ordered CaIrGa$_{0.5}$Al$_{0.5}$ (space group C2/c), (001) facet, d$_{slab}$ = 6.2 Å / PBEsol / average DOS within approximately ±0.2 eV of the Fermi level: 0.507 states/eV per atom
Ta$_{10}$W (space group C2/m), (100) facet, d$_{slab}$ = 17.5 Å / LDA / average DOS within approximately ±0.2 eV of the Fermi level: 1.157 states/eV per atom
ZrTiCoPd, slab model of the (110) surface, ≈8-Å-thick layer, indices in the ordered crystal's lattice basis / SCAN+rVV10 / average DOS within approximately ±0.2 eV of the Fermi level: 0.798 states/eV per atom
perovskite CaNbO$_{3}$, (100) facet, d$_{slab}$ = 5.6 Å / PBEsol / average DOS within approximately ±0.2 eV of the Fermi level: 0.442 states/eV per atom
YPd$_{2}$Si (space group P6$_{3}$/mmc), (10-10) facet, d$_{slab}$ = 7.3 Å / r²SCAN+rVV10 / average DOS within approximately ±0.2 eV of the Fermi level: 0.715 states/eV per atom
Hf$_{4}$O (space group Fdd2) / HISS / average DOS within approximately ±0.2 eV of the Fermi level: 0.333 states/eV per atom
PrMnSi (space group P4/nmm) / PBEsol / average DOS within approximately ±0.2 eV of the Fermi level: 2.413 states/eV per atom / spin polarization around the Fermi energy: 51.56 % / highest spin moment of any atom: 1.978 μB; vs lab value: PrMnSi (Pmmn): ordered moment 2.86 μB (for Mn, 2 K, neutron powder diffraction)
TaMoN (space group P4/nmm), (101) facet, d$_{slab}$ = 5.7 Å / r2SCAN / average DOS within approximately ±0.2 eV of the Fermi level: 0.688 states/eV per atom
CaZnSn (space group Pnma), (001) facet, d$_{slab}$ = 11.9 Å / HSE06 / average DOS within approximately ±0.2 eV of the Fermi level: 0.187 states/eV per atom
CaLaZnIn, slab model of the (110) surface, approximately 8 Å thick / r2SCAN / average DOS within approximately ±0.2 eV of the Fermi level: 0.541 states/eV per atom
Ni$_{6}$ZnGa$_{8}$ (space group R-3), (10-11) facet, d$_{slab}$ = 11.1 Å / PBEsol / average DOS within approximately ±0.2 eV of the Fermi level: 0.437 states/eV per atom
Co$_{2}$Pt$_{4}$Ni$_{3}$ (space group C2/m) / PBEsol / average DOS within approximately ±0.2 eV of the Fermi level: 1.142 states/eV per atom / spin polarization around the Fermi energy: -54.24 % / Hill shear modulus: 88.26 GPa / isotropic Young's modulus in the Voigt–Reuss–Hill (VRH) scheme: 236.8 GPa / highest spin moment of any atom: 1.952 μB / Voigt-Reuss-Hill Poisson ratio ν$_{VRH}$: 0.342
MoCo$_{3}$Al$_{2}$ (space group P4/mmm) / HSE06 / average DOS within approximately ±0.2 eV of the Fermi level: 0.180 states/eV per atom
Cu$_{7}$Al (space group R-3m), (11-20) facet, d$_{slab}$ = 3.9 Å / PBEsol / average DOS within approximately ±0.2 eV of the Fermi level: 0.359 states/eV per atom
Mg$_{2}$Ge (space group P-62m), (10-10) facet, d$_{slab}$ = 12.3 Å / MS-B86bl / average DOS within approximately ±0.2 eV of the Fermi level: 0.243 states/eV per atom
Ba$_{2}$Pt$_{2}$In (space group C2/c) / PBEsol / average DOS within approximately ±0.2 eV of the Fermi level: 0.426 states/eV per atom / Hill shear modulus: 23.25 GPa / isotropic Young's modulus in the Voigt–Reuss–Hill (VRH) scheme: 61.91 GPa / Voigt-Reuss-Hill Poisson ratio ν$_{VRH}$: 0.331 / longitudinal sound speed in the polycrystalline material: 3.071 km s⁻¹ / transverse wave speed c$_{T}$ in a polycrystalline solid: 1.543 km s⁻¹
Y4Ga2N (space group I4/mmm) / HSE06 / average DOS within approximately ±0.2 eV of the Fermi level: 0.393 states/eV per atom
W$_{5}$Ag$_{3}$ (space group Immm), (100) facet, d$_{slab}$ = 8.3 Å / PBEsol / average DOS within approximately ±0.2 eV of the Fermi level: 0.801 states/eV per atom
Fe$_{8}$Si (space group I4/mmm), (101) facet, d$_{slab}$ = 9.3 Å / rMS-RPBEl / average DOS within approximately ±0.2 eV of the Fermi level: 0.725 states/eV per atom / spin polarization around the Fermi energy: -34.25 % / highest spin moment of any atom: 2.865 μB
Zr$_{2}$Ni$_{2}$Au (space group P4/mbm) / HSE06 / average DOS within approximately ±0.2 eV of the Fermi level: 0.379 states/eV per atom
SrPd$_{4}$Si$_{2}$ (space group P4$_{2}$/mnm), (001) facet, d$_{slab}$ = 5.6 Å / HSE12s / average DOS within approximately ±0.2 eV of the Fermi level: 0.320 states/eV per atom
Ba$_{2}$CuO$_{4}$ (space group I4/mmm), (001) facet, d$_{slab}$ = 12.8 Å / rev-vdW-DF2 / average DOS within approximately ±0.2 eV of the Fermi level: 0.735 states/eV per atom
TiRh$_{2}$ (space group Cmmm), (010) facet, d$_{slab}$ = 11.8 Å / PBEsol / average DOS within approximately ±0.2 eV of the Fermi level: 0.842 states/eV per atom
SrAu$_{2}$P (space group I-4m2), (100) facet, d$_{slab}$ = 4.3 Å / HSE06 / average DOS within approximately ±0.2 eV of the Fermi level: 0.451 states/eV per atom